- KLi6BiO6 in R-3m, rhombohedral, +0.5% [1-100] uniaxial strain: PBE lowest optical phonon at the zone centre (negative if imaginary) 79.09 cm⁻¹, mean electronic relative permittivity 3.837, long-wavelength refractive index (mean over directions) 1.959
- ScInAlGaO6 in R3, -2.25% biaxial strain in the (0001) plane, other dimensions held: PET-OMat-S+D3(BJ) (machine-learned potential) energy relative to the unstrained cell 17.34 meV/atom, mean in-plane stress, positive in tension -12.08 GPa
- Zr3Si5C8 in P-4, +1.5% biaxial strain in the (100) plane: LDA volume 12.2 Å³ per atom
- GaAlPSb in Cm, monoclinic: PBE mean electron effective mass 0.12 electron masses
- CdAl2HfO6 in P-3m1, trigonal, +3% equibiaxial strain in (0001): HSE06@PBE calculated smallest direct gap 3.399 eV
- B2 NiSi: r2SCAN volume 11.0 Å³ per atom [expt.: NiSi (Pnma): volume = 12.15 Å³/atom (diffraction)]
- MgI2O6 in P3, trigonal, +1.6% equibiaxial strain in (0001): PET-OMAD-S+D3(BJ) (machine-learned potential) (remark: doubtful: it relaxed to a cell whose proportions differ from the given one's by over 8%) energy relative to the unstrained cell 2.486 meV/atom, mean in-plane stress, positive in tension 2.094 GPa
- HfTiTa2Si8 in Pm, monoclinic: PBEsol density of states within about 0.4 eV of the Fermi level 0.414 states/eV per atom
- C15 ZrZn2 in Fd-3m, at 2 GPa: r2SCAN density of states within about 0.2 eV of the Fermi level 1.232 states/eV per atom, melting point 1435 K [expt.: ZrZn2 (fcc, Fd-3m) at ambient pressure: melting point = 1454 K]
- Rb2Au2I5Cl in Cm, monoclinic: HSE06@PBE calculated band gap 1.05 eV
- Hf2Ti3CN4 in C2/m, monoclinic, +3% equibiaxial strain in (100): LDA lattice constant a 9.719 Å, lattice constant b 4.451 Å, lattice constant c 7.037 Å, density 8.892 g/cm³, mean distance to the nearest neighbour 2.128 Å, shortest distance from N to its first shell of neighbours 2.080 Å
- tetragonal scheelite BiVO4 in I41/a, started as I41/a: PBE volume 13.1 Å³ per atom [expt.: BiVO4 (Pbcn): volume = 13.51 Å³/atom (diffraction)]